Calculated properties

PbSiC2 (space group Pmm2, no. 25); r2SCAN+rVV10; a-axis length: 2.671 Å; unit-cell edge length b: 3.138 Å; lattice constant c: 7.478 Å; density ρ: 6.870 g cm⁻³; average nearest-neighbour interatomic distance: 1.890 Å
CmPt2 (space group Fd-3m, no. 227), external pressure of 3 GPa; GGA-PBEsol; a-axis length: 7.589 Å; density ρ: 19.37 g cm⁻³; average nearest-neighbour interatomic distance: 2.837 Å; smallest first-neighbor distance d_min of curium: 3.146 Å; largest Cm–neighbour separation in the first coordination sphere: 3.286 Å; change in cell volume: -1.581 %
YTaO4 (space group P-4m2, no. 115), external pressure of 7.5 GPa; r²SCAN; a-axis length: 3.536 Å; lattice constant c: 5.288 Å; density ρ: 8.385 g cm⁻³; average nearest-neighbour interatomic distance: 2.095 Å; shortest O–X distance (X in the first shell): 2.021 Å; longest O bond length in the first coordination shell: 2.534 Å [experimental value: YTaO4 (phase not stated) at ambient pressure: density 7.5 g/cm³ (Nb-activated phosphor)]
AgScInAl (space group Pmmm), +0.75% uniaxial strain along [010]; r²SCAN; a-axis length: 4.282 Å; unit-cell edge length b: 4.241 Å; lattice constant c: 4.277 Å; density ρ: 6.300 g cm⁻³; average nearest-neighbour interatomic distance: 3.011 Å; shortest Ag–X distance (X in the first shell): 3.011 Å
CdPb3SSe3 (space group Amm2, no. 38), Pm atomic arrangement; r²SCAN; a-axis length: 4.217 Å; unit-cell edge length b: 12.27 Å; lattice constant c: 8.472 Å; density ρ: 7.601 g cm⁻³; average nearest-neighbour interatomic distance: 2.854 Å
FePd2 (space group Pnma, no. 62); GGA-PBEsol; a-axis length: 5.359 Å; unit-cell edge length b: 3.847 Å; lattice constant c: 8.003 Å; density ρ: 10.82 g cm⁻³; average nearest-neighbour interatomic distance: 2.625 Å
Ni3Co3Ga2 (space group Pmmm, no. 47), +2.4% (001) biaxial strain; GGA-PBEsol; a-axis length: 3.543 Å; unit-cell edge length b: 3.699 Å; lattice constant c: 6.841 Å; density ρ: 9.118 g cm⁻³; average nearest-neighbour interatomic distance: 2.452 Å; shortest Ga–X distance (X in the first shell): 2.454 Å
ZnO2 (space group Pa-3, no. 205); r²SCAN; a-axis length: 4.882 Å; density ρ: 5.558 g cm⁻³; average nearest-neighbour interatomic distance: 1.695 Å; shortest Zn nearest-neighbor distance: 2.101 Å [experimental value: a = 4.871 Å (cubic, X-ray diffraction), density 5.5 g/cm³ (298 K)]
YMnB4 (space group Pbam, no. 55); GGA-PBE; a-axis length: 5.905 Å; unit-cell edge length b: 11.42 Å; lattice constant c: 3.404 Å
Cs2HfO3 (space group P21/c, no. 14); r²SCAN; a-axis length: 7.176 Å; unit-cell edge length b: 14.71 Å; lattice constant c: 18.30 Å; density ρ: 5.291 g cm⁻³; average nearest-neighbour interatomic distance: 2.274 Å; interaxial angle β in the conventional cell: 106.4 degrees
TaRh2 (space group Pnma, no. 62); r²SCAN; a-axis length: 5.476 Å; unit-cell edge length b: 4.014 Å; lattice constant c: 8.220 Å; density ρ: 14.22 g cm⁻³; average nearest-neighbour interatomic distance: 2.657 Å; shortest Rh nearest-neighbor distance: 2.656 Å
SrMnSn (space group P4/nmm), at 0.5 GPa; r²SCAN; a-axis length: 4.663 Å; lattice constant c: 7.661 Å; density ρ: 5.210 g cm⁻³; average nearest-neighbour interatomic distance: 3.029 Å; shortest Sn–X distance (X in the first shell): 2.837 Å; longest Sn bond length in the first coordination shell: 2.837 Å [experimental value: SrMnSn (P4/nmm) at ambient pressure: a = 4.659, c = 7.743 Å (diffraction)]
NbCo4Ti5 (space group P4/mmm), at 9 GPa; r²SCAN; a-axis length: 2.937 Å; lattice constant c: 15.61 Å; density ρ: 7.007 g cm⁻³; average nearest-neighbour interatomic distance: 2.571 Å; shortest Nb–X distance (X in the first shell): 2.829 Å; longest Nb bond length in the first coordination shell: 2.937 Å
Bi3O4Br (space group P4/mmm); r²SCAN; a-axis length: 3.949 Å; lattice constant c: 9.350 Å; density ρ: 8.780 g cm⁻³; average nearest-neighbour interatomic distance: 2.433 Å
C6H4N2O (space group P21/c, no. 14), external pressure of 0.5 GPa; HSE06+D3; a-axis length: 7.784 Å; unit-cell edge length b: 5.903 Å; lattice constant c: 11.39 Å; density ρ: 1.525 g cm⁻³; average nearest-neighbour interatomic distance: 1.147 Å; shortest O–X distance (X in the first shell): 1.284 Å [experimental value: C6H4N2O (P21/c): a = 7.874, b = 6.058, c = 11.628 Å (single crystal, 295 K, single-crystal X-ray diffraction, on the paper's own axes)]
Pb2Sn4Zn2SeS7 (space group P1); r²SCAN; a-axis length: 7.944 Å; unit-cell edge length b: 7.945 Å; lattice constant c: 8.014 Å; density ρ: 5.303 g cm⁻³; average nearest-neighbour interatomic distance: 2.497 Å; shortest Zn–X distance (X in the first shell): 2.310 Å